DFT results

r²SCAN gives the (001) surface of NiAl2 [Immm] (12.0 Å film) (remark: doubtful: it includes the strain energy of another functional's geometry) a specific surface energy of 1.80 J/m2.

PBE gives a neutral P monovacancy in platinum gold aluminum phosphide Pt₁₀AuAlP₂ [Pmmm, #47] (28 atoms/cell) a DOS near E_F (about ±0.4 eV) of 0.660 states/eV per atom.

GFN1-xTB (tight binding) predicts that Sb replacing Se (site 1 of 4) in niobium tungsten molybdenum selenide NbWMo₂Se₈ [Pmm2, #25] (on 1 of 16 sublattice sites) has a DOS near E_F (about ±0.4 eV) of 0.382 states/eV per atom.

PET-OMat-S+D3(BJ) (machine-learned potential) gives CdHg₃SeTe₃ [Cm, #8] a volume of 33.5 Å^3/atom.

Measurements on GeSe (Pnma) find an electron affinity of 4.27 eV (ionisation energy less the band gap). HSE06@PBE predicts that a freestanding sheet of α-germanium selenide [Pnma, #62] (4 layers thick) has an electron affinity of 3.51 eV.

PBEsol gives a neutral W vacancy in WSiC2 [P3m1] (36-atom cell) a DOS near E_F (about ±0.4 eV) of 0.335 states/eV per atom.

r²SCAN gives a (112̄0)-oriented surface of Al₅PAs₃Sb [R3m, #160] (film 6.1 angstroms in thickness) an average nearest-neighbor distance ⟨d_NN⟩ of 2.431 angstrom, a separation of the film's two opposite outermost atomic planes of 4.973 angstrom and a minimum interatomic distance of 2.314 angstrom.

HSE06 gives a (112̄0)-oriented surface of Sr₂H₃I [P3̄m1, #164] (film 10.6 angstroms in thickness) a calculated band-gap energy of 3.09 eV.

PBE predicts that BeZn [R-3m] (remark: doubtful: it includes the strain energy of another functional's geometry) has a mixing energy relative to Be and Zn in the P63/mmc structure of 121.9 meV/atom.

PBE gives Sb replacing Si in Pt₂GeSi [Pmc2₁, #26] (25% Sb-doped, at a (001) biaxial strain of +1% (ordered structure's axes)) a DOS near E_F (about ±0.4 eV) of 0.292 states/eV per atom.

PBE gives a neutral Hf monovacancy (site 1 of 2) in Hf₂GeSiO₈ [I4̄, #82] (24 atoms/cell) a calculated largest energy gap near the Fermi level of 3.605 eV and a calculated E_gap (HOMO-LUMO) of 0.000 eV.

MACE-MPA-0 (machine-learned potential) predicts that the Ag-Cu-Sn compound Ag₃Cu₃Sn₂ [Pm, #6] has an enthalpy of formation of 0.04 eV/atom.